Calculated properties

| crystal | symmetry | system | method | remark | result | measured |
|---|---|---|---|---|---|---|
| rhombohedral Cd₂Mg₃S₂Te₃ | R3m, rhombohedral | - | PET-MAD-S 1.6 (machine-learned potential) | - | volume 29.9 Å³/atom | - |
| monoclinic Cs₂LaBiS₄ | P2/m, monoclinic | - | SevenNet-l3i5 (machine-learned potential) | - | shear modulus (Hill average) 18.61 GPa; Young's modulus (Hill average) 47.56 GPa; Poisson's ratio (Hill average) 0.278; longitudinal speed of sound in a polycrystal 3.554 km/s; transverse speed of sound in a polycrystal 1.972 km/s; elastic Debye temperature 205.6 K | - |
| monoclinic AgHg₂InSe₃S | Cm, monoclinic | - | PET-OMat-S (machine-learned potential) | - | shear modulus (Hill average) 13.41 GPa; Young's modulus (Hill average) 36.24 GPa; highest zone-centre vibration of the computed cell 253.7 cm⁻¹; energy of mixing from AgHg2InS4 and AgHg2InSe4 in the Cm structure 8.142 meV/atom; Poisson's ratio (Hill average) 0.352; longitudinal speed of sound in a polycrystal 3.026 km/s | - |
| tetragonal AgAl₂AsSe₂ | I4̄m2, tetragonal | - | PBEsol | doubtful | mean electronic relative permittivity 8.088; long-wavelength refractive index (mean over directions) 2.844 | - |
| tetragonal CsRbH₂I₄ | I422, tetragonal | - | PBEsol | - | hole mass (harmonic mean over directions) 0.823 m_e; shear modulus (Hill average) 4.49 GPa; Young's modulus (Hill average) 11.62 GPa; elastic constant C11 16.41 GPa; elastic constant C12 9.21 GPa | - |
| monoclinic Sc₄SiSeS₂ | P2/m, monoclinic | - | rSCAN | - | density of states within about 0.2 eV of the Fermi level 0.387 states/eV per atom | - |
| monoclinic ZnSeF | C2, monoclinic | biaxial ε∥ = +1.6%, (001) plane | r2SCAN | without LO-TO splitting | highest zone-center phonon frequency 504 cm-1 | - |
| hexagonal NaBeSb | P6₃/mmc, hexagonal | - | HSE06 | - | formation energy -0.26 eV/atom | - |
| tetragonal Zn₅In₂S₈ | I4̄m2, tetragonal | - | PET-OMat-S (machine-learned potential) | - | shear modulus (Hill average) 26.02 GPa; Young's modulus (Hill average) 66.77 GPa; elastic constant C11 92.45 GPa; elastic constant C12 20.18 GPa; elastic constant C13 40.81 GPa; elastic constant C33 73.65 GPa | - |
| trigonal silver fulminate (AgNCO) | R-3 | at 8 GPa | r2SCAN | - | mean electronic relative permittivity 4.198; long-wavelength refractive index (mean over directions) 2.049; birefringence (extraordinary less ordinary index) 0.500 | - |
| monoclinic Ga₃Al₂Bi₃Sb₂ | C2, monoclinic | - | PBEsol+D3(BJ) | - | theoretical band gap 0.00 eV | - |
| Heusler TiCu₂Al | - | -1.5% axial strain in the [110] direction | vdW-DF2 | - | volume 14.4 Å³/atom | unstrained TiCu2Al (Fm-3m): volume 13.66 Å³/atom (diffraction) |
| orthorhombic PbHg₂ZnTe₃S | Pmm2, orthorhombic | - | PBE0 | - | volume 33.8 Å³/atom | - |
| monoclinic Ba₄PtP | P2/m, monoclinic | - | rSCAN | - | density of states within about 0.2 eV of the Fermi level 0.636 states/eV per atom | - |
| ZrMoSi | Pnma | - | r2SCAN | - | elastic Debye temperature 502.9 K | - |
| tetragonal Al₅AsSb₄ | I4̄m2, tetragonal | - | HSE06 | - | theoretical band gap 1.59 eV | - |